First-principles data

VSeI (space group I-4m2, #119) was studied in r²SCAN+rVV10, where its average volume per atom equals 26.0 Å³/atom.

Within r²SCAN+rVV10, SrInSe2 (space group P1) is found to have an average volume per atom of 31.4 Å³/atom.

Within r²SCAN, Sr3IrIn3Ge2 (space group P-62m) is found to have an average volume per atom of 25.1 Å³/atom.

Within r²SCAN+rVV10, C8H8Br2F2 (space group P21/c) is found to have an average volume per atom of 10.8 Å³/atom. Experiment gives C8H8Br2F2 (P21/c) a volume of 11.61 Å³/atom (295 K, diffraction).

Within r²SCAN, Ti3VW (space group P-1, #2) is found to have an average volume per atom of 16.2 Å³/atom.

Rb2PbP2O7 (space group C2/c, #15) was studied in r²SCAN, where its average volume per atom equals 16.4 Å³/atom.

Within r²SCAN, Sc3Zn4Ge2 (space group P-62m, #189) is found to have an average volume per atom of 16.9 Å³/atom.

Within r²SCAN+rVV10, Ag3VSe4 (space group Pmn21, #31) is found to have an average volume per atom of 24.7 Å³/atom.

orthorhombic MoB was studied in r²SCAN, where its average volume per atom equals 10.3 Å³/atom. Experiment gives MoB (I41/amd) a volume of 10.23 Å³/atom (diffraction).

Cs3K3CdCl8 (space group R-3m, #166) was studied in r²SCAN+rVV10, where its average volume per atom equals 36.0 Å³/atom.

Within r²SCAN, Sc3IrGa5 (space group P-62m, #189) is found to have an average volume per atom of 17.4 Å³/atom.

Sr2NiAu3Sn4 (space group P-4m2, #115) was studied in r²SCAN, where its average volume per atom equals 24.2 Å³/atom.

Ta2Nb5Sn (space group I4/mmm, #139) was studied in r²SCAN, where its average volume per atom equals 18.5 Å³/atom.

Within r²SCAN, WPt8 (space group I4/mmm, #139) is found to have an average volume per atom of 15.3 Å³/atom.

Sr6In5 (space group Immm) was studied in r²SCAN, where its average volume per atom equals 36.4 Å³/atom.

Within r²SCAN, GdAuAs2 (space group Pnma, #62) is found to have an average volume per atom of 21.0 Å³/atom.